Calculated properties

MgScTa (P3m1, no. 156) | DFT (PBEsol) | ρ × λ (directional average): 22.25 10⁻¹⁶ Ω m² | ρλ perpendicular to the c-axis: 16.35 10⁻¹⁶ Ω m² | c-axis resistivity–mean free path product: 80.07 10⁻¹⁶ Ω m² | ν$_{H}$: 0.297 | longitudinal wave speed c$_{L}$ in a polycrystal: 4.454 km/s | transverse elastic wave velocity in the polycrystal: 2.392 km/s
cadmium selenide (P3$_{1}$21, no. 152) | HSEsol | average volume per atom: 24.7 Å³ per atom [measured: CdSe (P63mc): volume = 28.05 Å³/atom (diffraction)]